Calculated properties

We ran GGA-PBEsol on CoW5 (Cmmm) (at 7.5 GPa) and found that its net magnetic moment is 0.3 μB/atom.
When NiMnNa2O4 (I-4m2) ((100) plane strained biaxially by -2.4%) is calculated with GGA-PBE, the net magnetic moment is 0.4 μB/atom.
We ran PBE+U on NiGdGe3 (P2/m) and found that its net magnetic moment is 0.0 μB/atom.
When ZnCoO2 (P1) is calculated with GGA-PBE, the net magnetic moment is 0.0 μB/atom.
When FeNi (P-6m2) is calculated with GGA-PBEsol, the net magnetic moment is 1.6 μB/atom. When Fe0.5Ni0.5 (alloy, Fm-3m) is measured, the saturation moment per atom is 1.65 μB (magnetisation).
We ran RPBE on TaVSe5 (I4mm) (on the lattice of TaNbSe5) and found that its net magnetic moment is 0.1 μB/atom.
When Fe4SnSi3 (R3) is calculated with revPBE, the net magnetic moment is 0.5 μB/atom.
When Fe2Co2BC (Pm) is calculated with GGA-PBE, the net magnetic moment is 0.7 μB/atom.
When FeLiH4 (Cmmm) is calculated with r2SCAN+rVV10, the net magnetic moment is 0.3 μB/atom.
When CoNa2GeO4 (Pmn2_1) (FM ordering) is calculated with WC, the net magnetic moment is 0.4 μB/atom.
When Mn2STe (Cm) is calculated with RPBE, the net magnetic moment is 2.5 μB/atom.
When CrLu2CaO6 (R-3) (in the CaLa2CrO6 lattice) is calculated with LAK, the net magnetic moment is 0.2 μB/atom.
We ran BLYP on PtFe4 (R-3m) (in the Fe4Co lattice) and found that its net magnetic moment is 2.1 μB/atom.
When AlFe2B2 MAB phase is calculated with GGA-PBE, the net magnetic moment is 0.5 μB/atom. Experimentally, AlFe2B2 (Cmmm) has a saturation moment per atom of 0.5 μB (orthorhombic AlFe2B2 type, powder, SQUID magnetometry).
When NiVSi (F-43m) is calculated with GGA-PBE, the net magnetic moment is 0.3 μB/atom.
When hcp Ni (P6_3/mmc) ((11-20)-layered antiferromagnetic order) is calculated with vdW-DF-cx, the net magnetic moment is 0.0 μB/atom. Experiment gives Ni (fcc, Fm-3m) a saturation moment per atom of 0.61 μB (298 K).
We ran PBE+D3(BJ) on VAsBr (P3m1) and found that its net magnetic moment is 0.2 μB/atom.
We ran GGA-PBE on RuSrO3 (I4/mcm) (under uniaxial strain of +2% in the [001] direction) and found that its net magnetic moment is 0.4 μB/atom. In the lab, unstrained RuSrO3 (orthorhombic distorted perovskite (GdFeO3 type), Pnma) shows a saturation moment per atom of 0.28 μB (high-field magnetization).
When ReMoSe3Te (P3m1) (at 3 GPa) is calculated with r2SCAN meta-GGA, the net magnetic moment is 0.2 μB/atom.
We ran PBE+D3(BJ) on VSn2S2Se4 (C2/m) and found that its net magnetic moment is 0.1 μB/atom.
We ran r2SCAN meta-GGA on Ta2CrO7 (Cm) and found that its net magnetic moment is 0.2 μB/atom.
When NiCo (Pm-3m) is calculated with GGA-PBEsol, the net magnetic moment is 1.1 μB/atom. As measured, NiCo (alloy, Fm-3m) has a saturation moment per atom of 1.235 μB (magnetic induction).
When gamma′-Ni4N ((110) plane strained biaxially by +0.5%) is calculated with DFT-LDA, the net magnetic moment is 0.2 μB/atom.
We ran GGA-PBEsol on PdNiMn2 (P4/mmm) and found that its net magnetic moment is 0.0 μB/atom.